Calculated properties

Calculations on CdSnS2 (P4mm) with PBEsol (remark: doubtful: it includes the strain energy of another functional's geometry) yield a formation energy of -0.30 eV per atom.
With PBE, we obtain for ordered Hf0.5Zr0.5 (Cmmm) (at 1.5 GPa) a density of states within about 0.2 eV of the Fermi energy of 1.606 states/eV per atom and a mean Fermi velocity ⟨vF⟩ of 3.580 10⁵ m/s.
With rev-vdW-DF2, we obtain for TaTiCN (R3m) a mean atomic volume of 10.4 Å3/atom.
With MACE-MPA-0 (machine-learned potential), we obtain for Ba3P (P63/mcm) (at 2 GPa) a mean atomic volume of 47.6 Å3/atom.
With LDA, we obtain for B2 RuSc a mean atomic volume of 15.5 Å3/atom. Measurements on RuSc (Pm-3m) find a volume of 16.43 Å³/atom (diffraction).
Calculations on ordered Mg0.5Zn0.5O (P3m1) (-2% uniaxial strain along [0001]) with rigid-ion Morse (force field) yield a mean atomic volume of 11.8 Å3/atom.
With PBEsol, we obtain for Hg3Li (P63/mmc) (+1.2% biaxial strain in the (0001) plane) a calculated band gap Eg of 0.00 eV. In the lab, unstrained Hg3Li (DO_19, P63/mmc) shows a band gap of 0 eV (a metal, no gap).
With SCAN, we obtain for CuLi2O2 (C2/c) (-1.5% uniaxial strain along [100], other dimensions held) a density of states within about 0.2 eV of the Fermi energy of 0.431 states/eV per atom.
With LDA, we obtain for rock-salt AgCl (Fm-3m) a static εr of 11.3. In experiments on AgCl (Fm-3m), the static permittivity is 11.2 (293 K, at 10 kHz).
With PBE, we obtain for ordered Ba0.5Sr0.5Pt5 (P6/mmm) (-1% biaxial strain in the (0001) plane) an out-of-plane strain normal to (0001) of 0.770 %.
Calculations on SnHfMg4Si2N8 (P1) (on the lattice of Mg4SnGeSi2N8) with revTPSS yield an average electron effective mass of 0.33 m_0.
With PBE, we obtain for HfB2 (P6/mmm) (on the lattice of TiB2) an elastic stiffness constant C33 of 744.1 GPa, an elastic stiffness constant C44 of 418.2 GPa, a Poisson's ratio (Hill) of 0.184, a longitudinal acoustic velocity (polycrystalline average) of 8.378 km s⁻¹, a polycrystalline transverse sound velocity of 5.213 km s⁻¹ and an elastic-constant Debye temperature TD of 836.1 K. When unstrained HfB2 (AlB2 type, P6/mmm) is measured, the Poisson's ratio is 0.12. When unstrained HfB2 (P6/mmm) is measured, the Debye temperature is 550 K.